With HSE06 hybrid DFT, we obtain for rhombohedral CdSrS2O8 (No. 148) a computed E_gap of 6.48 eV.
With HSE06 hybrid DFT, we obtain for MoB (I41/amd) (-4.5% uniaxial strain along [001], other dimensions held) a computed E_gap of 0.00 eV. When unstrained MoB (α, I41/amd) is measured, the band gap is 0 eV (metallic, no gap).
With DFT (PBEsol), we obtain for hexagonal trititanium aluminide (No. 194) (+1% biaxial strain in the (11-20) plane) a computed E_gap of 0.00 eV. Experimentally, unstrained Ti3Al (P63/mmc) has a band gap of 0 eV (metallic, no gap).
With DFT-LDA, we obtain for monoclinic ordered Mg0.5Cd0.5S0.5Te0.25Se0.25 (No. 6) a computed E_gap of 1.11 eV.
Calculations on tetragonal diniobium nitride (No. 141) with DFT (PBEsol) yield a computed E_gap of 0.00 eV. Experimentally, Nb2N (hexagonal, P63/mmc) has a band gap of 0 eV (a metal, no gap).
Calculations on trigonal Al5Ni (No. 164) with MN12-SX yield a computed E_gap of 0.00 eV.
Calculations on Y3GaO6 (Cmc21) (at 2.5 GPa) with DD-RSH-CAM yield a computed E_gap of 6.78 eV. As measured, Y3GaO6 (Cmc21) at ambient pressure has a band gap of 5.49 eV (powder, UV-visible absorption).
Calculations on tetragonal Pd3IrFe4 (No. 123) with HSE06 hybrid DFT yield a computed E_gap of 0.00 eV.